DFT results

With rVV10, we obtain for SnB2O3F2 (P31m, No. 157) a B_0 of 71 GPa.
With r2SCAN, we obtain for ordered Zr2Al0.75In0.25 (Imm2, No. 44) a B_0 of 107 GPa.
With PET-MAD-S 1.6 (machine-learned potential), we obtain for Ag8Al3Ga (Cm) a B_0 of 83 GPa.
With PBEsol, we obtain for Co4ZnGa3 (R-3m) a B_0 of 199 GPa.
Calculations on La2O3 (R-3c, No. 167) with r2SCAN yield a B_0 of 107 GPa. In the lab, La2O3 (P-3m1) shows a bulk modulus of 102 GPa (powder, high-pressure X-ray diffraction).
Calculations on Pd9Au2Ag (P4/mmm, No. 123) with PBEsol yield a B_0 of 191 GPa.
Calculations on TiVO4 (Pmc21) with PBEsol yield a B_0 of 41 GPa.
With PBEsol, we obtain for In2Ga3PSb4 (R3m) a B_0 of 50 GPa.
Calculations on BaCaCdPAs (Cmc21, No. 36) with r2SCAN yield a B_0 of 46 GPa.
With MACE-MPA-0 (machine-learned potential), we obtain for TiV7O16 (P1, No. 1) a B_0 of 165 GPa.
Calculations on MgSc5Ir4 (P4/mmm, No. 123) with PBEsol yield a B_0 of 103 GPa.
With PBEsol, we obtain for Hf3CoNi2Al3 (P-62m, No. 189) a B_0 of 158 GPa.
With HSE06, we obtain for Cu3Sc2InO6 (C2/m, No. 12) a B_0 of 143 GPa.
With PET-OMat-S (machine-learned potential), we obtain for Fe4Ir7Ni (P-3m1) a B_0 of 153 GPa.
Calculations on Co3Ni3Cu (P63/m, No. 176) with EAM (force field) yield a B_0 of 168 GPa.
Calculations on TiCu3Ni2 (R3m, No. 160) with SevenNet-l3i5 (machine-learned potential) yield a B_0 of 193 GPa.
Calculations on ZrPbO4 (I41/a, No. 88) with MACE-MPA-0 (machine-learned potential) yield a B_0 of 144 GPa.
Calculations on PdPtSn4 (P4/mmm, No. 123) with PET-MAD-S 1.6 (machine-learned potential) yield a B_0 of 80 GPa.
Calculations on CaMgSc2Zn4 (R-3m, No. 166) with PBEsol yield a B_0 of 62 GPa.
With PBEsol, we obtain for Pt2CuIn (I4/mmm, No. 139) a B_0 of 198 GPa.
With PET-OMAD-S (machine-learned potential), we obtain for CaMgIn (P-62m, No. 189) a B_0 of 36 GPa.
With PBEsol, we obtain for Li2SiS3 (Cmc21, No. 36) a B_0 of 39 GPa.
With PET-MAD-S 1.6 (machine-learned potential), we obtain for FrRb2Br3 (P-3m1) a B_0 of 11 GPa.
With PET-MAD-S 1.6 (machine-learned potential), we obtain for PtAg3 (C2/m, No. 12) a B_0 of 117 GPa.
With MACE-MPA-0 (machine-learned potential), we obtain for ScNbFeGe2 (C2/m, No. 12) a B_0 of 127 GPa.
With MACE-MPA-0 (machine-learned potential), we obtain for Ga5P2AsSb2 (Imm2) a B_0 of 60 GPa.
Calculations on BaLa2O2 (I4/mmm) with MACE-MPA-0 (machine-learned potential) yield a B_0 of 34 GPa.
Calculations on AgCuTeO (P4/nmm, No. 129) with MACE-MPA-0 (machine-learned potential) yield a B_0 of 46 GPa.
With PET-OMat-S (machine-learned potential), we obtain for Pd13Sn2 (P-1, No. 2) a B_0 of 153 GPa.
Calculations on Ba2SeH2 (P-3m1, No. 164) with BLYP yield a B_0 of 29 GPa.
With SevenNet-l3i5+D3(BJ) (machine-learned potential), we obtain for Cu4La3SbO4S2Se2 (I4mm, No. 107) a B_0 of 86 GPa.
With EAM (force field), we obtain for ZrTaCo3Ni (R3m, No. 160) a B_0 of 170 GPa.